Experiment gives Ta (Im-3m) a plasma energy of 6.2 eV. When bcc Ta is calculated with optB88-vdW, the density of states within about 0.2 eV of the Fermi level is 1.372 states/eV per atom, the mean Fermi velocity is 5.884 10⁵ m/s, the Drude plasma energy (mean over directions) is 8.881 eV and the resistivity times mean free path, ρλ (mean over directions) is 4.189 10⁻¹⁶ Ω m². We ran DFT-PBEsol on B1 ScSb (at a pressure of 1.5 GPa) and found that its density of states within about 0.2 eV of the Fermi level is 0.184 states/eV per atom, its mean Fermi velocity is 6.980 10⁵ m/s, its Drude plasma energy (mean over directions) is 3.132 eV and its resistivity times mean free path, ρλ (mean over directions) is 35.89 10⁻¹⁶ Ω m². When Pt (Fm-3m) is calculated with AM05+SOC, the density of states within about 0.2 eV of the Fermi level is 1.576 states/eV per atom and the mean Fermi velocity is 4.101 10⁵ m/s. When WC-type TaN (+2.25% uniaxial deformation along [1-100], cell otherwise fixed) is calculated with DFT-PBEsol, the density of states within about 0.2 eV of the Fermi level is 0.032 states/eV per atom, the energy relative to the unstrained cell is 10.76 meV/atom and the uniaxial stress, positive in tension is 14.18 GPa. When cubic ReO3 is calculated with DFT-r2SCAN (remark: doubtful), the density of states within about 0.2 eV of the Fermi level is 0.214 states/eV per atom. We ran MS2 on AgCd (Pm-3m) (+2.4% uniaxial strain along [111]) and found that its density of states within about 0.2 eV of the Fermi level is 0.252 states/eV per atom and its mean Fermi velocity is 15.23 10⁵ m/s. We ran DFT-PBEsol on rock-salt ScSe (Fm-3m) and found that its density of states within about 0.2 eV of the Fermi level is 0.589 states/eV per atom, its mean Fermi velocity is 6.707 10⁵ m/s, its Drude plasma energy (mean over directions) is 6.108 eV and its resistivity times mean free path, ρλ (mean over directions) is 9.407 10⁻¹⁶ Ω m². When Hf2Ge (I4/mcm) (biaxially strained by -2.4% in the (001) plane) is calculated with DFT-PBE (remark: doubtful: the k-mesh, or the interpolation on it, may be too coarse), the density of states within about 0.2 eV of the Fermi level is 0.433 states/eV per atom. Measurements on LaH2 (Fm-3m) find a plasma energy of 3.88 eV (film, ellipsometry). When fluorite-type LaH2 is calculated with DFT-PBEsol, the density of states within about 0.2 eV of the Fermi level is 0.319 states/eV per atom, the mean Fermi velocity is 5.061 10⁵ m/s, the Drude plasma energy (mean over directions) is 3.939 eV and the resistivity times mean free path, ρλ (mean over directions) is 16.77 10⁻¹⁶ Ω m². When blue gold (In2Au) ((001) biaxial strain, ε∥ = +1.6%, ε⊥ = 0) is calculated with DFT (LDA), the density of states within about 0.2 eV of the Fermi level is 0.341 states/eV per atom and the mean Fermi velocity is 11.69 10⁵ m/s. We ran DFT-PBEsol on RhAl (P3m1) and found that its density of states within about 0.2 eV of the Fermi level is 0.693 states/eV per atom, its mean Fermi velocity is 4.730 10⁵ m/s, its Drude plasma energy (mean over directions) is 5.995 eV, its Drude plasma energy (in the basal plane) is 6.831 eV, its Drude plasma energy (along c) is 3.807 eV and its resistivity times mean free path, ρλ (mean over directions) is 7.682 10⁻¹⁶ Ω m². We ran DFT-r2SCAN on WNi (Pm-3m) (on the lattice of WMo) and found that its density of states within about 0.2 eV of the Fermi level is 1.571 states/eV per atom, its mean Fermi velocity is 2.643 10⁵ m/s, its spin polarisation near the Fermi level is -10.57 % and its largest spin moment on one atom is 0.085 μB. We ran DFT-PBE on Ga2Au (Fm-3m) and found that its density of states within about 0.2 eV of the Fermi level is 0.327 states/eV per atom, its mean Fermi velocity is 11.16 10⁵ m/s, its shear modulus (Hill average) is 16.78 GPa, its Young's modulus (Hill average) is 46.67 GPa, its elastic constant C11 is 85.27 GPa and its elastic constant C12 is 64.07 GPa. When MoP (P-6m2) is calculated with DFT-PBE, the density of states within about 0.2 eV of the Fermi level is 0.405 states/eV per atom and the mean Fermi velocity is 6.043 10⁵ m/s. When Ga-I (at a pressure of 5 GPa) is calculated with DFT-PBEsol, the density of states within about 0.2 eV of the Fermi level is 0.178 states/eV per atom, the Drude plasma energy (mean over directions) is 6.056 eV and the resistivity times mean free path, ρλ (mean over directions) is 16.73 10⁻¹⁶ Ω m². We ran WC on AgMo3 (Pm-3m) (in the Mo3Ni lattice) and found that its density of states within about 0.2 eV of the Fermi level is 0.549 states/eV per atom and its mean Fermi velocity is 6.951 10⁵ m/s. We ran DFT (LDA) on AlZr3 (Pm-3m) (at a pressure of 8 GPa) and found that its density of states within about 0.2 eV of the Fermi level is 0.652 states/eV per atom and its mean Fermi velocity is 3.916 10⁵ m/s. When NbZrCN (P3m1) is calculated with DFT-PBE, the density of states within about 0.2 eV of the Fermi level is 0.202 states/eV per atom and the mean Fermi velocity is 4.669 10⁵ m/s. When ε-ZrH2 (at a pressure of 8 GPa) is calculated with DFT-PBE, the density of states within about 0.2 eV of the Fermi level is 0.180 states/eV per atom, the mean Fermi velocity is 4.766 10⁵ m/s, the Drude plasma energy (mean over directions) is 3.821 eV, the Drude plasma energy (in the basal plane) is 3.777 eV, the Drude plasma energy (along c) is 3.908 eV and the resistivity times mean free path, ρλ (mean over directions) is 19.37 10⁻¹⁶ Ω m². When Ti2CGe MAX phase (P6_3/mmc) is calculated with DFT-r2SCAN, the density of states within about 0.2 eV of the Fermi level is 0.384 states/eV per atom. When RuO2 (P4_2/mnm) (at a pressure of 6 GPa) is calculated with DFT-PBE, the density of states within about 0.2 eV of the Fermi level is 0.562 states/eV per atom. When delta-SnAu (biaxially strained by +1.6% in the (11-20) plane) is calculated with DFT-PBEsol, the density of states within about 0.2 eV of the Fermi level is 0.339 states/eV per atom, the mean Fermi velocity is 11.30 10⁵ m/s, the Drude plasma energy (mean over directions) is 7.324 eV, the resistivity times mean free path, ρλ (mean over directions) is 11.00 10⁻¹⁶ Ω m², the energy relative to the unstrained cell is 3.392 meV/atom and the mean in-plane stress, positive in tension is 1.491 GPa. We ran PW91 on B2 AgSc (at a pressure of 5 GPa) and found that its density of states within about 0.2 eV of the Fermi level is 0.810 states/eV per atom and its mean Fermi velocity is 4.515 10⁵ m/s. When hcp Y (P6_3/mmc) is calculated with PW91, the density of states within about 0.2 eV of the Fermi level is 1.993 states/eV per atom and the mean Fermi velocity is 2.598 10⁵ m/s. We ran optB88-vdW on OsS2 (P4_2/mnm) and found that its density of states within about 0.2 eV of the Fermi level is 0.283 states/eV per atom. We ran optB86b-vdW on TaNb2C3 (P-3m1) (in the Hf2TaC3 lattice) and found that its density of states within about 0.2 eV of the Fermi level is 0.356 states/eV per atom. We ran DFT-r2SCAN on A7 Sb (remark: doubtful) and found that its density of states within about 0.2 eV of the Fermi level is 0.085 states/eV per atom. When CuIr (P4/mmm) is calculated with DFT (LDA), the density of states within about 0.2 eV of the Fermi level is 1.446 states/eV per atom and the mean Fermi velocity is 3.558 10⁵ m/s. Measurements on Nb (Im-3m) find a plasma energy of 7.21 eV (from infrared Drude fit, optical) and a product of resistivity and mean free path of 3.7 10⁻¹⁶ Ω m² (the empirical constant of Goodman and Kuhn). We ran WC on Nb and found that its density of states within about 0.2 eV of the Fermi level is 1.499 states/eV per atom, its mean Fermi velocity is 5.683 10⁵ m/s, its Drude plasma energy (mean over directions) is 9.386 eV and its resistivity times mean free path, ρλ (mean over directions) is 3.850 10⁻¹⁶ Ω m². When Y2Ni3S2 (R-3m) is calculated with DFT (LDA) (remark: doubtful), the density of states within about 0.2 eV of the Fermi level is 0.330 states/eV per atom. When MoVNb (I4mm) is calculated with RPBE, the density of states within about 0.2 eV of the Fermi level is 1.071 states/eV per atom and the mean Fermi velocity is 4.151 10⁵ m/s. When AlRuTaTi (P4mm) is calculated with DFT-r2SCAN, the density of states within about 0.2 eV of the Fermi level is 1.067 states/eV per atom, the mean Fermi velocity is 2.625 10⁵ m/s, the shear modulus (Hill average) is 63.36 GPa, the Young's modulus (Hill average) is 167.8 GPa, the elastic constant C11 is 324.1 GPa and the elastic constant C12 is 87.99 GPa.